First-principles data

* orthorhombic Ag2AsOF5 in Imm2, no. 44, S_O defect, 1 in 4: HISS calculated maximum gap around the Fermi energy 3.518 eV, calculated E_gap (HOMO-LUMO) 3.518 eV
* monoclinic Li4Sr3Ge2N6 in C2/m, no. 12, P_N defect (5-fold site), 1 in 18: DFT (r2SCAN) calculated maximum gap around the Fermi energy 2.513 eV, calculated E_gap (HOMO-LUMO) 2.513 eV
* orthorhombic MgCd2SSe2 in Imm2, no. 44, As_Se defect, 1 in 10: DFT (PBEsol) (remark: doubtful: the moment doesn't fit the electron count, so bands are partly filled on this k-mesh) calculated maximum gap around the Fermi energy 0.773 eV, calculated E_gap (HOMO-LUMO) 0.000 eV
* triclinic Ga8Te4Se3S in P1, no. 1, I_Se defect (site 2 of 3), 1 in 6: HSE06+D3(BJ) calculated maximum gap around the Fermi energy 0.544 eV, calculated E_gap (HOMO-LUMO) 0.000 eV
* monoclinic Li2BiSbTe4 in P2/m, no. 10: r²SCAN+D3(BJ)-ATM calculated maximum gap around the Fermi energy 1.135 eV, calculated E_gap (HOMO-LUMO) 1.135 eV
* monoclinic Cs2CaCd2O4 in C2/m, no. 12: hybrid DFT (HSE06) calculated maximum gap around the Fermi energy 2.738 eV, calculated E_gap (HOMO-LUMO) 2.738 eV
* triclinic Ag4Te11SI4 in P1, no. 1, far pair: DD-RSH-CAM calculated maximum gap around the Fermi energy 1.813 eV, calculated E_gap (HOMO-LUMO) 1.813 eV
* monoclinic La2TaNbO8 in C2, no. 5, As_O defect (site 1 of 4), 1 in 16: N12-SX (remark: doubtful) calculated maximum gap around the Fermi energy 1.635 eV
* trigonal Y2SSeH2 in P-3m1, no. 164, Se_S^{0} defect, 54-atom cell: hybrid DFT (HSE06) calculated maximum gap around the Fermi energy 2.758 eV, calculated E_gap (HOMO-LUMO) 2.758 eV
* 2H-tungsten disulfide: DSH calculated maximum gap around the Fermi energy 1.629 eV, calculated E_gap (HOMO-LUMO) 1.629 eV [lab value: band gap = 1.4 eV (layered van der Waals crystal, 300 K, ionic liquid-gated ambipolar transistor transfer curves)]
* LaCuS2 in P21/c: hybrid DFT (HSE06) calculated maximum gap around the Fermi energy 2.287 eV, calculated E_gap (HOMO-LUMO) 2.287 eV
* rutile tin dioxide, Te_Sn defect, 1 in 8: hybrid DFT (HSE06) calculated maximum gap around the Fermi energy 1.781 eV, calculated E_gap (HOMO-LUMO) 1.781 eV [lab value: undoped SnO2 (P42/mnm): band gap = 3.6 eV (300 K, optical)]